B₄NbTa₂ (P1)
functional: HSE06
computed band gap E_g: 0.00 eV

In2SnO5 (Cmcm), Ga substituting for In, 1 in 8
functional: HSE06
computed max. energy gap near E_F: 3.089 eV
computed energy gap between occupied and unoccupied states: 3.089 eV

CuLa₂Pd₂ (Immm)
functional: PBEsol
density of states within about 0.2 eV of the Fermi energy: 0.759 states/eV per atom
G_Hill: 20.37 GPa
isotropic Young's modulus in the Voigt–Reuss–Hill (VRH) scheme: 56.78 GPa
Poisson's ratio ν_H in the Hill approximation: 0.394
isotropic aggregate V_P: 3.676 km/s
polycrystalline transverse sound velocity: 1.540 km/s

CoIr₂W (Amm2)
functional: PBEsol
density of states within about 0.4 eV of the Fermi energy: 0.675 states/eV per atom
spin polarization near E_F: 2.14 %
largest atomic spin magnetic moment: 0.526 Bohr magnetons

Pd₂Te (I4/mmm), (001) face, 8.2 Å film
functional: PET-MAD-S 1.6 (machine-learned potential)
γ_surf: 0.95 J/m²

Al₄Ga₃InN₂P₆ (Cm)
functional: MACE-MPA-0 (machine-learned potential)
isotropic aggregate V_P: 6.048 km/s
polycrystalline transverse sound velocity: 3.113 km/s
elastic-constant Debye temperature T_D: 387.9 K

Mo2V2S5Se3 (Pm)
functional: r2SCAN+D3(BJ)
a: 5.584 Å
cell length b: 3.219 Å
lattice parameter c: 12.28 Å

Ga₃InSb₄ (Pm), Si_Ga defect (site 2 of 3), 1 in 12
functional: HSE06
remark: doubtful
ΔE_sub: 1.76 eV

BiCaO₄Sb (Cm)
functional: mBEEF
V/N: 17.5 A^3/atom

Ge₄SnTe₅ (Cm)
functional: PBEsol
ΔH_f: -0.14 eV/atom

CsRbRuCl4Br2 (I-4m2)
functional: PBEsol+SOC
density of states within about 0.4 eV of the Fermi energy: 0.451 states/eV per atom
largest atomic spin magnetic moment: 1.363 Bohr magnetons
highest atom-resolved orbital moment m_L in absolute value: 0.225 Bohr magnetons
mixing energy relative to Rb₂RuCl₄Br₂ and Cs₂RuCl₄Br₂ in the I4/mmm structure: 1.996 meV per atom

In₂MgSr₂ (P4/mbm), (100) face, 11.9 Å film
functional: r2SCAN+D3(BJ)
work function Φ: 2.55 eV

Heusler AlHfNi₂ (Fm3̄m), (110) face, 10.6 Å film
functional: WC
computed band gap E_g: 0.00 eV
experiment: bulk AlHfNi2 (Fm-3m): band gap 0 eV (a metal, no gap)

CuO (P4₂/mmc), Ga_Cu defect, 1 in 16
functional: HISS
remark: doubtful: the cells may differ in a second way, such as a distortion that only some of them made, so their differences needn't come from the stated change
density of states within about 0.4 eV of the Fermi energy: 0.227 states/eV per atom

MgPt₃ (Cmmm), neutral Mg_Pt defect (next to 2 Mg and 10 Pt), 32-atom cell, Pt-rich
functional: MACE-MPA-0 (machine-learned potential)
E_f: 0.98 eV

MoNb₂Te₆ (C2/m), isolated sheet, 2 layers
functional: LDA
density of states within about 0.2 eV of the Fermi energy: 0.384 states/eV per atom

Al2S2Se (I41md)
functional: LDA
hole effective mass (harmonic mean over directions): 1.764 m_0

Ga₃Mg₃Pd₂Rh (P6̄2m)
functional: LDA
density of states within about 0.4 eV of the Fermi energy: 0.418 states/eV per atom

F₆NiSn₂ (P3̄), isolated sheet, 2 layers
functional: r2SCAN
conduction band minimum below the vacuum level: 3.98 eV

hexagonal GeSb₄Te₇ (P3̄m1), Pd_Sb defect (site 2 of 2), 1 in 16
functional: r2SCAN
remark: doubtful: it includes the strain energy of another functional's geometry
ΔE_sub: 0.39 eV

AlLa₂Mg (Fm3̄m), (110) face, 8.1 Å film
functional: r2SCAN
average nearest-neighbor distance ⟨d_NN⟩: 3.284 Å
film thickness t from the outermost nuclear positions: 5.895 Å
minimum distance between any two atoms: 3.251 Å

FeCoPt2 (Pmmm)
functional: PET-OMat-S (machine-learned potential)
bulk modulus B: 68 GPa

HOSY (P2₁/m), (010) face, 3.9 Å film
functional: LDA
conduction band minimum below the vacuum level: 2.38 eV

Cu2MnSiS4 (I-42m)
functional: HISS
computed band gap E_g: 2.83 eV